Computed values

LDA run on BaGa2B2O7 in Cmcm, neutral gallium monovacancy (V_Ga), 24-atom cell, from the pure elements (remark: doubtful: it includes the strain energy of another functional's geometry) finished: E_f = 10.89 eV
r2SCAN run on Cu8Sn in I4/mmm finished: E_form = 0.04 eV per atom
r2SCAN+rVV10 run on NbMn2S6 in C2/m, sheet, 1 layer finished: magnetic moment = 0.58 μB/atom
r2SCAN+D3(BJ)-ATM run on InGa2Sb3 in P3m1, tin atom occupying an antimony lattice site (Sn_Sb) (site 3 of 6), 1 in 18 finished: theoretical HOMO-LUMO gap = 0.000 eV
vdW-DF3-opt2 run on Pd2Au6Al in C2/m, (100) face, 21.1 Å film (remark: doubtful: it includes the strain energy of another functional's geometry) finished: surface energy σ = 1.23 J/m^2
PBEsol run on UBi2O6 in P-3m1, (11-20) face, 3.9 Å film finished: theoretical band-gap energy = 2.16 eV
optPBE-vdW run on Y3GaAl3N7 in Cm (remark: doubtful) finished: m_h* (harmonic average over directions) = 3.081 mₑ
LDA run on Sb6S4Se2Te3, neutral sulfur antisite on the selenium site (S_Se) (3-fold site) in a sheet, 30-atom cell, from the pure elements (remark: doubtful: it includes the strain energy of another functional's geometry) finished: E_f = -0.07 eV
PBEsol run on CrP4, slab model of the (001) surface, about 11 Å thick finished: vacuum work function = 5.25 eV
WC run on Rb2ScInCl6 in R-3, neutral hydrogen interstitial defect (H_i), 30-atom cell finished: net spin magnetization integrated over the cell = 1 μB, maximum atom-resolved spin moment = 0.559 μB
r2SCAN+D3(BJ) run on SiP in P-3m1, neutral Si vacancy, 36-atom cell finished: average displacement of first-nearest-neighbor atoms away from the defect site = -0.597 angstrom, largest host-atom relaxation distance = 1.131 angstrom
HSE06 run on La2Ir in P-3m1, neutral lanthanum interstitial (La_i), 27-atom cell, La-rich (remark: doubtful: it includes the strain energy of another functional's geometry) finished: E_f = 2.23 eV
HSE06 run on LiInSe2 in R-3m, (11-20) face, 11.7 Å film finished: theoretical band-gap energy = 2.06 eV [observed: bulk LiInSe2 (Pna21): band gap = 2.83 eV (300 K, UV-vis-NIR transmission)]
r2SCAN run on RuNi5Al6 in Cmmm finished: a-axis length = 4.083 angstrom, length of lattice vector b = 12.28 angstrom, c-axis length = 5.746 angstrom, mass per unit volume = 6.415 g cm⁻³, average nearest-neighbor distance = 2.471 angstrom, shortest interatomic contact = 2.456 angstrom
r2SCAN+rVV10 run on MgAu2F8 in C2/m, free-standing 2D crystal, 2 layers finished: cleavage energy E_cl = 0.39 J/m^2
r2SCAN run on KPO2H2 in C2/c, neutral O vacancy, 24-atom cell, from the pure elements finished: E_f = 4.27 eV
PET-MAD-S 1.6 (machine-learned potential) run on SrAu2SnSe4 in I222, (010) face, 15.8 Å film finished: surface energy σ = 0.27 J/m^2
rMS-RPBEl run on Mg5Bi in P-62m, (10-10) face, 9.6 Å film (remark: doubtful) finished: D(E) averaged from about 0.2 eV below to about 0.2 eV above E_F = 0.585 states/eV per atom
HSE06 run on Hf2TiNbN4 in I-4m2, (100) face, 11.0 Å film (remark: doubtful: it includes the strain energy of another functional's geometry) finished: surface energy σ = 1.41 J/m^2
r2SCAN run on Sr2Bi2O2S3 in C2/m finished: mean atomic volume = 22.9 Å^3/atom
r2SCAN+rVV10 run on Y2Co2Zn in P4/mbm, aluminum atom occupying a zinc lattice site (Al_Zn), 1 in 6 finished: D(E) averaged from about 0.4 eV below to about 0.4 eV above E_F = 0.818 states/eV per atom, spin polarization around the Fermi energy = -34.06 %, net spin magnetization integrated over the cell = 12.17 μB, maximum atom-resolved spin moment = 1.515 μB
r2SCAN run on HNiOF in R3m, Bi substituting for Ni, 1 in 7 finished: a-axis length = 3.186 angstrom, c-axis length = 14.08 angstrom, average bond length at the dopant site (6 nearest neighbors) = 2.320 angstrom, change in average atomic volume = 7.477 %
PBEsol run on Au2GeSb in Pmmn, (100) face, 12.5 Å film finished: surface energy σ = 0.71 J/m^2
rVV10 run on HfZrTa2Te8 in P-3m1, sulfur atom occupying a tellurium lattice site (S_Te) (site 1 of 4), 1 in 24 finished: D(E) averaged from about 0.4 eV below to about 0.4 eV above E_F = 0.528 states/eV per atom
HSE06 run on Ga2Al2PAs3 in Fmm2, neutral As interstitial, 40-atom cell finished: theoretical maximum gap around the Fermi energy = 0.830 eV, theoretical HOMO-LUMO gap = 0.000 eV
r2SCAN run on rock-salt InSe in Fm-3m, calcium atom occupying an indium lattice site (Ca_In), 1 in 16 finished: D(E) averaged from about 0.4 eV below to about 0.4 eV above E_F = 0.401 states/eV per atom
HISS run on Cs2Cd2SPo2 in C2/m, (010) face, 9.4 Å film (remark: doubtful: it includes the strain energy of another functional's geometry) finished: surface energy σ = 0.26 J/m^2
HSE06 run on alpha′-Ag3In in Pm-3m, aluminum atom occupying a silver lattice site (Al_Ag), 1 in 24 finished: D(E) averaged from about 0.4 eV below to about 0.4 eV above E_F = 0.256 states/eV per atom
r2SCAN+rVV10 run on Nb6Mn3O11 in P-3m1, neutral oxygen monovacancy (V_O) (next to 4 Nb), 40-atom cell, from the pure elements (remark: not the ground state; doubtful: it includes the strain energy of another functional's geometry) finished: E_f = 6.81 eV
PBEsol run on CaRh2GeP in I4mm, neutral calcium monovacancy (V_Ca), 25-atom cell finished: D(E) averaged from about 0.4 eV below to about 0.4 eV above E_F = 0.438 states/eV per atom
r2SCAN run on fluorite-type PtSn2 in Fm-3m, silver atom occupying a tin lattice site (Ag_Sn), 1 in 16 finished: a-axis length = 6.452 angstrom, average bond length at the dopant site (4 nearest neighbors) = 2.879 angstrom, change in average atomic volume = -1.517 %
r2SCAN+D3(BJ) run on GeSSe in P21/c, free-standing 2D crystal, 1 layer finished: ionization potential = 6.20 eV